Simulation summary

When Ag2GeS3 (Cmc21) is measured, the volume is 22.06 Å³/atom (diffraction). Ag2GeS3 (Imm2) was studied in PET-MAD-S 1.6 (machine-learned potential), where its mean atomic volume equals 22 Å³ per atom.
K3VSe4 (I-43m) (on the lattice of Tl3VSe4) was studied in DFT-LDA, where its computed minimum direct energy gap equals 0.912 eV.
Within r2SCAN meta-GGA, Zn$_2$STe (No. 156) is found to have a mean atomic volume of 24 Å³ per atom.
AuNCO (No. 63) was studied in DFT-LDA (remark: doubtful: it relaxed to a cell whose proportions differ from the given one's by over 8%), where its computed minimum direct energy gap equals 1.268 eV.
Within vdW-DF3-opt1, Ta2TiSiC4 (P3m1) is found to have an average DOS within approximately ±0.2 eV of the Fermi level of 0.451 states/eV per atom.
Experimentally, unstrained IrTiSb (F-43m) has an optical gap of 2.4 eV (diffuse reflectance). half-Heusler IrTiSb (No. 216) (-2.4% uniaxial deformation along [110]) was studied in r2SCAN meta-GGA, where its computed E$_g$ equals 0.9 eV.
Fr$_2$AsCl$_5$ (No. 107) ((001) plane strained biaxially by +0.75%) was studied in r2SCAN meta-GGA, where its out-of-plane strain normal to (001) equals -0.723 %.
Within DFT (PBEsol), RbTe (No. 55) is found to have a mean atomic volume of 38 Å³ per atom.
Within r2SCAN meta-GGA, Zn$_3$BeSeTe$_3$ (No. 38) is found to have a static k value of 10.
Sc$_3$Al$_2$N$_5$ (No. 12) was studied in LC-ωPBE, where its lowest ω$_{opt}$(Γ) (< 0 if imaginary) equals 174.0 cm-1.
Within DFT (PBEsol), CuCaF$_6$ (No. 148) (remark: without LO-TO splitting) is found to have a highest-frequency Γ mode without LO–TO splitting of 552 cm-1.
Hg2SeTe (Pmm2) was studied in Stillinger-Weber (force field), where its mean atomic volume equals 31 Å³ per atom.
HfZr5C3N3 (P3m1) (on the lattice of HfNb5C3N3) was studied in r2SCAN meta-GGA, where its phonon-limited basal-plane resistivity at 300 K equals 21.65 μΩ cm, its phonon contribution to the c-axis resistivity at 300 K equals 18.10 μΩ cm, its electron-phonon coupling constant λ equals 0.304 and its electron mean free path at 300 K equals 10.70 nm.
Within DD-r2SCANH, Sc$_2$AgAsSe$_2$ (No. 119) is found to have a computed minimum direct energy gap of 2.703 eV.
Y$_3$As$_2$Se (No. 12) was studied in OFR2, where its mean atomic volume equals 24 Å³ per atom.
CdP$_2$ (No. 33) (-1.5% uniaxial deformation along [010], cell otherwise fixed) was studied in DFT (PBEsol), where its static k value equals 11.
Cd$_2$Ge$_2$AsP$_3$ (No. 5) (+1% uniaxial deformation along [100]) was studied in HSE06 hybrid DFT, where its longest As–X distance (X = first-shell neighbor) equals 2.644 Å and its ⟨ε$_⊥$⟩ equals -0.291 %.
Ga$_2$Cu$_2$TiMg (No. 164) (keeping the MgScCu$_2$Ga$_2$ lattice) was studied in DFT (PBEsol), where its ρλ product along [001] equals 14.40 10⁻¹⁶ Ω m².
Within r2SCAN meta-GGA, Fr2Se3 (Cmc21) is found to have a mean atomic volume of 41 Å³ per atom.
PdIrHfSc (No. 216) was studied in DFT (PBEsol), where its bulk modulus equals 173 GPa.
Within HSE06 hybrid DFT, Ag2InGaSe4 (I-4) is found to have a cell length a of 6.094 Å, a c-axis length of 11.49 Å, a density of 5.571 g/cc and a ⟨d$_{NN}$⟩ of 2.510 Å.
Within PET-OMat-S (machine-learned potential), Ga$_2$SbAs (No. 160) ((4,4) superlattice) is found to have a mean atomic volume of 27 Å³ per atom.
Within PET-OMat-S+D3(BJ) (machine-learned potential), Cd$_2$PbRb$_2$Se$_4$ (No. 12) is found to have an arithmetic mean of the Voigt and Reuss shear moduli of 14.02 GPa, an E$_{VRH}$ of 35.64 GPa, an isotropic Poisson ratio (VRH) of 0.271, a v$_L$ (polycrystal) of 2.844 km/s, an isotropic aggregate V$_S$ of 1.594 km/s and a Debye characteristic temperature from elastic data of 168.7 K.
Within HSE06 hybrid DFT, NbNaO$_3$ (No. 99) is found to have a lowest ω$_{opt}$(Γ) (< 0 if imaginary) of 20.76 cm-1.